Calculated properties

Crystal	Symmetry	System	experiment	Functional	Remark	Result
IrCoCu2Al4	Cmm2	-	-	LDA	-	density of states within about 0.4 eV of the Fermi energy 0.104 states/eV per atom
Ba5SrO6	C2/m	-	-	HSE	-	calculated largest energy gap near the Fermi level 3.453 eV; calculated HOMO-LUMO gap 3.453 eV
Y4InN5	Immm	-	-	PET-OMat-S (machine-learned potential)	-	atomic volume 14 Å³ per atom
Bi3SbTe6	Pm	atomically thin sheet, 2 layers	-	PBE+D3	doubtful	ionisation energy 5.0 eV
β-germanium nitride	P63/m	-	-	PET-OMAD-S+D3(BJ) (machine-learned potential)	-	atomic volume 12 Å³ per atom
aluminum tantalate	C2/m	(100) slab, 17.4 Å film	-	HSE06@PBE	-	calculated smallest direct gap 5.848 eV
thallium bismuth selenide	R-3m	(11-20) slab, 10.8 Å film	TlBiSe2 (R-3m): work function = 4.7 eV ((001) face, 300 K, He I photoemission with sample bias)	GGA-PBEsol	-	electron work function 4.4 eV
Fe4Co	C2/c	(001) slab, 4.4 Å film	-	revPBE	doubtful	electron work function 4.1 eV
CoPtCu	P3m1	-	-	r²SCAN	-	density of states within about 0.4 eV of the Fermi energy 0.779 states/eV per atom; spin polarization near the Fermi level -60.18 %; largest atomic spin magnetic moment 2.043 μ_B
ScInN2	R-3m	-	-	PET-OMat-S (machine-learned potential)	without LO-TO splitting	highest Γ-point phonon frequency 545 cm⁻¹
zinc aluminate spinel	Fd-3m	neutral antisite Al on the Zn sublattice (Al_Zn), 28-atom cell, from the pure elements	-	PBEsol+D3(BJ)	doubtful: it includes the strain energy of another functional's geometry	E_form -0.2 eV
Sr2TiSnO6	Fm-3m	-	-	r²SCAN	doubtful: it includes the strain energy of another functional's geometry	formation energy from the elements -3.0 eV/atom
In2AlAs3	P3m1	(11-20) slab, 8.4 Å film	-	GGA-PBE	doubtful: it includes the strain energy of another functional's geometry	surface formation energy 0.5 J m⁻²
C40 tantalum disilicide	P6222	(0001) slab, 6.5 Å film	-	LDA	-	mean NN distance 2.573 Å; extent of the slab's atomic coordinates along the surface normal 4.488 Å; minimum interatomic distance 2.522 Å
FeCoSi2	P21	(100) surface, 4.4 Å film	-	r²SCAN	doubtful	electron work function 4.4 eV
HgTe	F-43m	(110) surface, 6.9 Å film	-	Stillinger-Weber (force field)	-	surface formation energy 0.4 J m⁻²
rutile tungsten dioxide	P42/mnm	(100) slab, 10.0 Å film	-	GGA-PBE	-	density of states within about 0.2 eV of the Fermi energy 0.334 states/eV per atom
ScTaB4	Pmmm	P substituting for B (site 1 of 2), 25% P	-	GGA-PBEsol	-	lattice parameter along the a axis 3.188 Å; lattice parameter b 3.476 Å; cell length c 5.688 Å; average of the 3 shortest interatomic distances from the doping site 1.983 Å; per-atom volume change ΔV/V_0 13.58 %
HfSSe	P3m1	neutral S interstitial (S_i), 27-atom cell	-	HSE06@PBE	-	calculated largest energy gap near the Fermi level 1.511 eV; calculated HOMO-LUMO gap 1.511 eV
Ta2NbN3	P-6	neutral Ta vacancy (3-fold site), 36-atom cell, from the pure elements	-	PET-OMat-S (machine-learned potential)	-	E_form 3.5 eV
SnPbSi2Ge4	I-4	-	-	GFN1-xTB (tight binding)	-	Debye temperature (elastic) 264.5 K
Hf3Ti3N4	R32	neutral Ti interstitial (Ti_i), 40-atom cell, from the pure elements	-	PET-OMAD-S (machine-learned potential)	-	E_form 5.0 eV
Rb2CO3	P63/mcm	-	Rb2CO3 (P21/c): formation enthalpy = -1133 kJ/mol (298 K)	GGA-PBEsol	-	formation energy from the elements -1.8 eV/atom
Mg3Zn4O7	R3m	neutral Mg monovacancy (V_Mg) (site 2 of 3), 42-atom cell, from the pure elements	-	PBE+D3	doubtful: it includes the strain energy of another functional's geometry	E_form 8.6 eV